Simulation summary

MgCuO2 (P4mm, No. 99), pressurized to 16 GPa by MS2 => theoretical band gap 0.00 eV
Li3Ni4NbO8 (C2/m), no spin by DFT-PBE => theoretical band gap 0.00 eV
Ba3P4 (Fdd2), on the lattice of Sr3P4 by HSE06@PBE => theoretical band gap 0.61 eV
trigonal In$_5$AlP$_5$As (P3m1, #156), +2.4% axial strain in the [1$\bar{1}$00] direction by PBE+D4 => theoretical band gap 0.40 eV
monoclinic TiWO$_4$ (Pc, #7) by DFT-PBE => theoretical band gap 0.00 eV
monoclinic CdSn$_5$O$_6$ (Cm, #8), -1.5% axial strain in the [100] direction by HSE06+D3(BJ) => theoretical band gap 1.10 eV
SiO2 (P3121), at 9 GPa by DFT-HSE06 => theoretical band gap 8.28 eV [expt.: SiO2 (quartz, P3121) at ambient pressure: band gap = 9.0 eV (approximate)]
monoclinic Au$_3$In$_2$Sn (C2/m, #12) by DFT-PBEsol => theoretical band gap 0.00 eV
ScCoGa5 (P4/mmm) by DFT-PBEsol => theoretical band gap 0.00 eV
ZnSe (P63mc), on the lattice of ZnS by HSE06@PBE => theoretical band gap 2.95 eV [expt.: unstrained ZnSe (wurtzite, P63mc): band gap = 2.8 eV (0 K, direct)]
cubic lead(II) titanate, Pmmm prior to relaxation by PBE0 => theoretical band gap 3.41 eV
hexagonal BaSnGe$_3$O$_9$ (P$\bar{6}$c2, #188), biaxial ε$_∥$ = +3.6%, (10$\bar{1}$0) plane by HSE06@PBE => theoretical band gap 4.37 eV
rutile-type ZrO2 (P42/mnm) by HSE06@PBE => theoretical band gap 5.64 eV [expt.: ZrO2 (phase not stated): band gap = 5.8 eV (gate oxide)]
rock salt sodium bromide by DFT-r2SCAN => theoretical band gap 5.02 eV [expt.: band gap = 7.5 eV (rock-salt, approximate)]
cubic rubidium chloride (RbCl) (Fm$\bar{3}$m, #225), lattice fixed to that of KCl by HSE06@PBE => theoretical band gap 6.74 eV [expt.: unstrained RbCl (rocksalt, Fm-3m): band gap = 8.2 eV (80 K, direct, Γ15(3/2)-Γ1 interband threshold, optical absorption)]
HfZrSe$_2$Te$_2$, 2D sheet, ε$_{biax}$ = -1.5% in plane by DFT-PBE => theoretical band gap 0.00 eV
ordered TiSe$_{1.5}$S$_{0.5}$, 2D sheet, ε$_{biax}$ = +3% in plane by DFT-HSE06 => theoretical band gap 1.58 eV
orthorhombic ordered TlCl$_{0.5}$I$_{0.5}$ (Amm2, #38) by HSE06@PBE => theoretical band gap 2.05 eV
orthorhombic TaNbAsP (Imm2, #44), +1.5% (001) biaxial strain, out-of-plane dimension fixed by DFT-PBEsol => theoretical band gap 0.00 eV
KNa2CuO2 (I4mm) by GW (G₀W₀@PBE) => theoretical band gap 3.35 eV
cubic caesium lead triiodide (CsPbI$_3$) (Pm$\bar{3}$m, #221) by revTPSS => theoretical band gap 1.35 eV
trigonal SnSi$_5$C$_6$ (P3m1, #156), biaxial ε$_∥$ = -0.8%, (0001) plane by HSE06@PBE => theoretical band gap 1.55 eV
rhombohedral barium metatitanate (R3m, #160) by GW (G₀W₀@LDA) => theoretical band gap 3.98 eV [expt.: BaTiO3 (perovskite, P4mm): band gap = 3.3 eV (approximate)]
tetragonal Pt$_2$NCl (P$\bar{4}$m2, #115) by DFT-HSE06 => theoretical band gap 0.00 eV
orthorhombic ordered W$_{0.25}$Mo$_{0.75}$S$_2$ (Imm2, #44), biaxial ε$_∥$ = -1.2%, (010) plane by GFN1-xTB (tight binding) (remark: doubtful: it relaxed to a cell whose proportions differ from the given one's by over 8%) => theoretical band gap 1.25 eV
rhombohedral ordered AlP$_{0.5}$As$_{0.5}$ (R3m, #160), biaxial ε$_∥$ = -3.6%, (11$\bar{2}$0) plane by DFT-r2SCAN => theoretical band gap 1.16 eV
monoclinic HfSiN$_2$O (P2$_1$, #4) by r2SCAN0 => theoretical band gap 5.90 eV
zinc-blende AlP (F-43m), -1.6% biaxial strain in the (111) plane by DFT-HSE06 => theoretical band gap 2.25 eV [expt.: unstrained AlP (zincblende, F-43m): band gap = 2.45 eV (298 K, indirect)]
aluminium nitride (AlN) by PBE+D3(BJ) => theoretical band gap 4.19 eV [expt.: band gap = 6.1 eV (wurtzite, single crystal, 1.7 K, optical reflectance plus estimated exciton binding energy)]
cubic potassium cadmium trifluoride by DFT (LDA) => theoretical band gap 2.87 eV
tetragonal ordered Ga$_{0.5}$Al$_{0.5}$N (P4/mmm, #123) by GW (G₀W₀@PBE) => theoretical band gap 1.92 eV
tetragonal PtCd$_2$Zn (P4/mmm, #123), uniaxial strain ∥ [001]: +2%, transverse dimensions constant by DFT (LDA) => theoretical band gap 0.00 eV